Computed values

Te (space group Pm-3m), biaxially strained by -1% in the (001) plane / PBE / volume 32.2 Å³/atom [measured: unstrained Te (P3121): volume = 34.00 Å³/atom (diffraction)]
Cu2InGaSe4 (space group I-4) / PBE / volume 24.0 Å³/atom
As2PTlZn3 (space group P-6m2), biaxially strained by -0.5% in the (0001) plane / PBEsol / volume 20.9 Å³/atom
cubic double perovskite O6Sr2WZn / PBE / volume 13.0 Å³/atom [measured: volume = 12.59 Å³/atom (diffraction)]
CdSiCS (space group P3m1) / MACE-MPA-0 (machine-learned potential) / volume 16.6 Å³/atom
Pd4Y3 (space group R-3), at 4 GPa / PET-OMAD-S (machine-learned potential) / volume 19.2 Å³/atom
ordered In0.75Ga0.25As (space group P-43m) / AM05 / volume 27.3 Å³/atom
CdO2Pb (space group P4mm) / LDA / volume 16.6 Å³/atom
ordered Al1.75In0.25NP (space group Cm), biaxially strained by +3% in the (010) plane / PBE / volume 16.3 Å³/atom
chalcopyrite AgAlSe2 (space group I-42d), biaxially strained by -1.5% in the (110) plane / PBE / volume 24.9 Å³/atom [measured: unstrained AgAlSe2 (I-42d): volume = 23.83 Å³/atom (diffraction)]
GaGe2SbTe5 (space group P3m1), biaxially strained by -1.6% in the (0001) plane / LDA / volume 26.0 Å³/atom
InLiO (space group C2/m), at 2 GPa / PET-OMat-S (machine-learned potential) / volume 16.2 Å³/atom
MgCu2-type BaPt2 / PBEsol / volume 20.5 Å³/atom
NbP (space group I4_1md), -3% axial strain in the [110] direction / WC / volume 15.5 Å³/atom
ordered SrHf0.5Ti0.5O3 (space group Fm-3m) / PBEsol (remark: doubtful: the cells may differ in a second way, such as a distortion that only some of them made, so their differences needn't come from the stated change) / volume 12.8 Å³/atom
Mn3OPt (space group P-4m2), -0.8% axial strain in the [110] direction / r²SCAN / volume 13.4 Å³/atom
Al4As2NP (space group I-4) / r²SCAN / volume 18.3 Å³/atom
CoFe2Ni (space group P4/mmm), -1.5% axial strain in the [100] direction / MEAM (force field) / volume 11.4 Å³/atom
ordered Ge0.5Si2Sn0.5C2 (space group P3m1), biaxially strained by +1.6% in the (11-20) plane / PBE / volume 13.8 Å³/atom
ordered Ge0.25Si0.75 (space group P3m1), biaxially strained by +3% in the (0001) plane / Tersoff (force field) / volume 21.6 Å³/atom
ordered Mg0.5Zn0.5In2O4 (space group F-43m) / PET-OMat-S+D3(BJ) (machine-learned potential) / volume 13.0 Å³/atom
AsClMgZn (space group P3m1), at 1.5 GPa / PBEsol / volume 22.6 Å³/atom
ordered NiGe0.5Si0.5 (space group P2_1) / PET-OMat-S (machine-learned potential) / volume 12.3 Å³/atom
C3Ta2Zr (space group C2/c) / LDA / volume 11.3 Å³/atom